At the HSE06+D3(BJ) level, monoclinic C7H10O5 (P21) (at 2 GPa) shows a calculated direct band gap of 6.271 eV. At the r2SCAN level, trigonal Nb2Mo2CN3 (P3m1) (at 4.5 GPa) shows a ΔV/V of -1.333 %. At the r2SCAN level, orthorhombic BaMn3O4 (Cmmm) shows a unit-cell parameter a of 5.636 Å, a b lattice parameter of 11.39 Å, a lattice constant c of 3.835 Å, a crystallographic density Dx of 4.939 g/cm³ and a mean NN distance of 2.069 Å. According to PBEsol, rhombohedral Cu3Se2 (R32) (at 8 GPa) has an atomic volume of 15.0 Å³/atom. Experimentally, Cu3Se2 (P-421m) at ambient pressure has a volume of 17.54 Å³/atom (diffraction). At the PET-MAD-S 1.6 (machine-learned potential) level, tetragonal Zr2GeSb3 (P-4m2) (remark: without LO-TO splitting) shows a maximum zone-center phonon frequency (no LO-TO splitting) of 195 cm⁻¹. At the optB88-vdW level, monoclinic NiAg2Sn4 (C2/m) shows an atomic volume of 22.5 Å³/atom. According to rev-vdW-DF2, rhombohedral CoPdSn6 (R-3) (remark: doubtful: it includes the strain energy of another functional's geometry) has a heat of formation of -0.10 eV atom⁻¹. At the r²SCAN+D3(BJ) level, tetragonal Bi2OS2 (P4/nmm) shows a reciprocal of the direction-averaged inverse hole effective mass of 0.178 m0, a Voigt–Reuss–Hill shear modulus of 30.73 GPa, a Hill-averaged Young's modulus of 80.61 GPa, an elastic constant C11 of 147.6 GPa and an elastic constant C12 of 78.31 GPa. According to TASK, monoclinic C16H11BrO (P21/c) (at 3 GPa) (remark: doubtful) has a CBM effective mass of 5.94 m0. According to r2SCAN, tetragonal WMo4Si3 (I4/mcm) (+1.5% shear strain between [100] and [001]) has a reflectance at 589 nm of 51.01 %, an optical constant n at 589 nm of 3.548, an Im(ñ) at 589 nm of 2.878, an optical constant n at 193 nm of 2.170 and an Im(ñ) at 193 nm of 2.118. According to r2SCAN, tetragonal Sr2InAg4Ga3 (P-4m2) has a crystallographic density Dx of 6.823 g/cm³, a mean NN distance of 2.805 Å, a unit-cell parameter a of 4.514 Å, a lattice constant c of 11.11 Å and a mean In-site bond distance (CN = 4) of 2.773 Å. At the SevenNet-0 (machine-learned potential) level, tetragonal MoSiC2 (P-4m2) (at 5 GPa) shows an atomic volume of 11.3 Å³/atom.